HfSn2S6 (space group R-3), sheet, 2 layers
functional: r2SCAN+rVV10
calculated Eg (direct): 1.332 eV

B1 KH, (0 0 1)-oriented surface, 22.4 Å thick
functional: PBEsol
remark: doubtful: the cell, or its vacuum, may be too small for this result
calculated Eg (direct): 3.313 eV

wurtzite InN (space group P63mc), (11-20) surface, 7.1 Å film
functional: HSE06
calculated Eg (direct): 1.412 eV
observed: bulk InN (wurtzite, P63mc): band gap = 0.7 eV (298 K, approximate)

sphalerite-type CdSe, (1 1 0)-oriented surface, 6.6 Å thick
functional: HSE06@PBE
calculated Eg (direct): 2.201 eV
observed: bulk CdSe (sphalerite, F-43m): band gap = 1.7 eV (300 K, direct)

AlGaAs₂ (space group P3m1), (112̄0)-oriented surface, 8.0 Å thick
functional: HSE06@PBE
calculated Eg (direct): 2.423 eV

WCu₂S₂Se₂ (space group P2), freestanding sheet, 2 layers thick
functional: rSCAN
calculated Eg (direct): 1.640 eV

β-BeO
functional: HSEsol
calculated Eg (direct): 9.000 eV
observed: BeO (wurtzite, P63mc): band gap = 10.6 eV

LuNaO₂ (space group I4₁/amd), (0 0 1)-oriented surface, 10.1 Å thick
functional: HSE06@PBE
calculated Eg (direct): 4.492 eV

K3P (space group P63/mmc), (0001) surface, 15.2 Å film
functional: HSE06
calculated Eg (direct): 0.819 eV

GaInSSe (space group P3m1), freestanding sheet, 3 layers thick
functional: PBE+D3(BJ)
calculated Eg (direct): 0.966 eV

rock salt NaF (space group Fm3̄m)
functional: PBE
calculated Eg (direct): 6.119 eV
observed: band gap = 11.6 eV (NaCl structure)

O3-NaCoO2 (space group R-3m), (11-20) surface, 8.7 Å film
functional: r2SCAN
calculated Eg (direct): 0.545 eV

CdS (space group P63mc), (10-10) surface, 3.6 Å film
functional: HSE06
calculated Eg (direct): 2.883 eV
observed: bulk CdS (sphalerite, F-43m): band gap = 2.42 eV (298 K)

sphalerite ZnSe, (1 1 0)-oriented surface, 17.9 Å thick
functional: PBEsol
calculated Eg (direct): 1.565 eV
observed: ZnSe (F-43m): band gap = 2.7 eV (p-type)

TaRhO₄ (space group I4₁md), (1 1 0)-oriented surface, 7.1 Å thick
functional: LDA
calculated Eg (direct): 0.293 eV

tetragonal AgI (space group P4/nmm), sheet, 3 layers
functional: r2SCAN+rVV10
calculated Eg (direct): 1.852 eV
observed: bulk AgI (P63mc): band gap = 2.8 eV

Ag₄SeTe (space group Pc), (0 1 0)-oriented surface, 8.7 Å thick
functional: LDA
calculated Eg (direct): 0.529 eV

MgNaF₃ (space group Pnma), (1 0 0)-oriented surface, 5.5 Å thick
functional: PBE
calculated Eg (direct): 5.966 eV

chalcopyrite CdGeAs₂, (1 1 0)-oriented surface, 4.3 Å thick
functional: PBE
calculated Eg (direct): 0.946 eV
observed: bulk CdGeAs2 (I-42d): band gap = 0.53 eV (0 K)

KO3Cl (space group Pnma)
functional: HSE06@PBE
calculated Eg (direct): 7.256 eV
observed: KO3Cl (P21/m): band gap = 8.0 eV (reflection and photoemission yield spectra)

ZnBeO₂ (space group I4̄2d), (1 1 0)-oriented surface, 9.1 Å thick
functional: HSE06@PBE
calculated Eg (direct): 4.566 eV

SnPb₂SeTe₂ (space group P3̄m1), (101̄0)-oriented surface, 7.8 Å thick
functional: HSE06
calculated Eg (direct): 1.206 eV

wurtzite ZnS (space group P6₃mc), (112̄0)-oriented surface, 3.8 Å thick
functional: HSE06
calculated Eg (direct): 4.319 eV
observed: bulk ZnS (2H, P63mc): band gap = 3.91 eV (2 K, gap at Gamma)

Mg₃P₂ (space group P3̄m1)
functional: HSEsol
calculated Eg (direct): 2.550 eV
observed: Mg3P2 (Ia-3): band gap = 1.6 eV (approximate value)